CaCd$_{2}$C$_{3}$N$_{6}$(010) [C2/m, monoclinic], film thickness 10.7 Å
functional: SCAN
IP: 5.51 eV

In$_{3}$Se$_{2}$S [Cm, monoclinic], atomically thin sheet, 1-layer slab
functional: PBE+D3(BJ)
IP: 6.09 eV

HfPt$_{3}$Se$_{4}$Te$_{4}$ [P3m1, trigonal], atomically thin sheet, 1-layer slab
functional: r2SCAN+D3(BJ)
remark: doubtful
IP: 5.56 eV

4H-Ge(0001) [P6$_{3}$/mmc, hexagonal], H-terminated 13.3 Å slab
functional: DFT (LDA)
IP: 4.31 eV

ordered W$_{0.5}$Mo$_{0.5}$S$_{2}$ [Pmmn, orthorhombic], atomically thin sheet, thickness of 2 layers
functional: HSE06@PBE
IP: 5.56 eV

Al$_{2}$In$_{3}$GaSe$_{6}$, atomically thin sheet
functional: PBE0@PBE
remark: doubtful
IP: 6.74 eV

rutile TiO$_{2}$(100), film thickness 9.2 Å
functional: DFT (PBEsol)
IP: 7.71 eV
observed: TiO2 (P42/mnm): ionisation energy 8 eV ((110) face)

orthorhombic MgGeN$_{2}$(100) [Pna2$_{1}$, orthorhombic], film thickness 13.7 Å
functional: HSE06@PBE
IP: 5.76 eV

TiSiC$_{2}$(10-10) [P6$_{3}$mc, hexagonal], film thickness 8.4 Å
functional: DFT (PBE)
IP: 5.02 eV

Si$_{2}$CGe(11-20) [P3m1, trigonal], film thickness 6.8 Å
functional: DFT (PBEsol)
IP: 4.48 eV

ordered TaAs$_{0.5}$P$_{0.5}$(010) [Imm2, orthorhombic], film thickness 3.4 Å
functional: DFT (PBEsol)
IP: 4.90 eV

In$_{5}$N$_{2}$P$_{3}$(100) [Imm2, orthorhombic], film thickness 7.8 Å
functional: DFT (PBE)
IP: 5.22 eV

Pb$_{2}$Sn$_{2}$S$_{3}$O, atomically thin sheet
functional: DFT (PBE)
IP: 4.31 eV

AlTaO4 [C2/m], (110) surface, 3.6 Å film
functional: HSE06@PBE
IP: 8.57 eV

zincblende Sn$_{0.5}$Ge$_{0.5}$(110), H-terminated 10.8 Å slab
functional: PBE+SOC
IP: 4.39 eV

vacancy-ordered double perovskite Rb$_{2}$SnBr$_{6}$(111), film thickness 12.3 Å
functional: HSE06@PBE
IP: 7.15 eV

BaAg$_{2}$TiS$_{4}$(010) [I222, orthorhombic], film thickness 3.5 Å
functional: DFT (LDA)
IP: 5.95 eV

GeAsSe, neutral Ge vacancy (site 1 of 2) in a sheet, 24-atom cell
functional: DFT (r2SCAN)
IP: 5.12 eV

PbO [Pmn2$_{1}$, orthorhombic], atomically thin sheet, 1-layer slab
functional: rev-vdW-DF2
IP: 4.89 eV

BaCaZr2O6 [Imm2], (100) surface, 8.9 Å film
functional: DFT (PBE)
IP: 5.85 eV

CaAsTe3 [R-3], sheet, 2 layers
functional: PBE+D3(BJ)
IP: 5.51 eV

GaN, slab model of the (110) surface, t ≈ 11 Å, outermost Ga atoms replaced with Al
functional: DFT (PBEsol)
IP: 5.50 eV

ordered InP$_{0.8}$As$_{0.2}$(11-20) [R3m, rhombohedral], film thickness 4.2 Å
functional: AM05
IP: 5.21 eV

Cs$_{2}$FI(100) [P4/mbm, tetragonal], film thickness 8.7 Å
functional: hybrid DFT (HSE06)
IP: 4.04 eV